Within WC, Rb₂TaSCl₅ [I4mm] (remark: doubtful: it includes the strain energy of another functional's geometry) is found to have a formation energy of -1.64 eV per atom. ZnCd₃Te₃S [Cm] was studied in AM05, where its formation energy equals -0.44 eV per atom. ZrNiCuZn [F-43m] was studied in PET-OMat-S (machine-learned potential) (remark: without LO-TO splitting), where its highest zone-center phonon frequency equals 217 cm⁻¹. Within GGA-PBEsol, CdZnSn [P63mc] (on the lattice of MgZnSn) is found to have a mean distance to the nearest neighbour of 2.751 Å and a mean distance from the Cd site to its 14 nearest neighbours of 3.241 Å. Within r²SCAN, TlLaSTe [R3m] is found to have a lowest optical phonon at the zone centre (negative if imaginary) of 43.15 cm⁻¹, a mean lattice thermal conductivity at 300 K of 1.004 W/(m K), a lattice thermal conductivity across the c axis at 300 K of 1.145 W/(m K), a lattice thermal conductivity along the c axis at 300 K of 0.722 W/(m K) and a mean lattice thermal conductivity at 300 K with a single isotope of each element of 1.008 W/(m K). Hf₂Ti₂C [P3̄m1] was studied in r²SCAN, where its density equals 9.045 g/cm³, its mean distance to the nearest neighbour equals 2.483 Å, its lattice constant a equals 3.169 Å, its lattice constant c equals 9.809 Å and its mean distance from the C site to its 6 nearest neighbours equals 2.250 Å. Within HISS, MnPt3O6 [Cmmm] (remark: not the ground state) is found to have a largest spin moment on one atom of 4.522 μB. Ga2S3 [Imm2] was studied in r²SCAN (remark: doubtful: two programs disagree under PBEsol), where its mean distance to the nearest neighbour equals 2.249 Å. Within PBEsol+D3(BJ), KBaSb [F4̄3m] (remark: doubtful) is found to have a hole mass (harmonic mean over directions) of 0.999 m_e. Within GGA-PBEsol, zinc blende Si₀.₅Ge₀.₅ is found to have a volume of 21.2 Å³ per atom. BiPS₂I₂ [Pm] was studied in PBEsol+D3, where its formation energy equals -0.43 eV per atom. Within HSE06, BaPdZnAl [R3m] is found to have a bulk modulus of 49 GPa. CaMg3Rh4N4 [I-42m] was studied in TPSS (remark: doubtful: it includes the strain energy of another functional's geometry), where its energy of mixing from CaRhN and MgRhN in the P42/mmc structure equals 0.508 meV/atom. YMnF₆ [Fm3̄m] was studied in LDA (VWN), where its calculated band gap equals 0.00 eV. AgPN2 [I-42d] (at 12 GPa) was studied in GGA-PBEsol, where its lowest optical phonon at the zone centre (negative if imaginary) equals 100.5 cm⁻¹, its mean electronic relative permittivity equals 6.176, its long-wavelength refractive index (mean over directions) equals 2.485 and its birefringence (extraordinary less ordinary index) equals -0.078. Within MS-PBEl, WTiC₂ [P6̄] is found to have a density of states within about 0.4 eV of the Fermi level of 0.574 states/eV per atom. monoclinic zirconium oxide [P2₁/c] was studied in r²SCAN (remark: doubtful: two programs disagree under PBEsol), where its volume equals 11.8 Å³ per atom. Experimentally, ZrO2 (P21/c) has a volume of 11.74 Å³/atom (diffraction). Within r²SCAN, CaLaAsTe [R3m] (on the lattice of CaLaAsSe) is found to have a calculated smallest direct gap of 1.484 eV. Hf₈TeSeS₂ [Imm2] was studied in GGA-PBEsol, where its formation energy equals -0.87 eV per atom. Within HSE06+BSE, InAl2BN4 [P-42m] (at 2.5 GPa) is found to have a refractive index at 589 nm with excitons of 2.422. Within GGA-PBEsol, MgRu₂Al₃ [P4/mmm] is found to have a resistivity times mean free path, ρλ (in the basal plane) of 15.69 10⁻¹⁶ Ω m², a resistivity times mean free path, ρλ (along c) of 27.18 10⁻¹⁶ Ω m², a Poisson's ratio (Hill average) of 0.214, a longitudinal speed of sound in a polycrystal of 6.455 km/s, a transverse speed of sound in a polycrystal of 3.895 km/s and an elastic Debye temperature of 523.9 K. Within PET-OMAD-S (machine-learned potential), SrFe2PAs [I4mm] is found to have a volume of 16.6 Å³ per atom. ordered Nb₃Al₀.₅Ga₀.₅ [Pm3̄] was studied in GGA-PBEsol, where its density of states within about 0.2 eV of the Fermi level equals 1.393 states/eV per atom. MgLaAgGe₂ [F222] was studied in r²SCAN, where its calculated band gap equals 0.00 eV.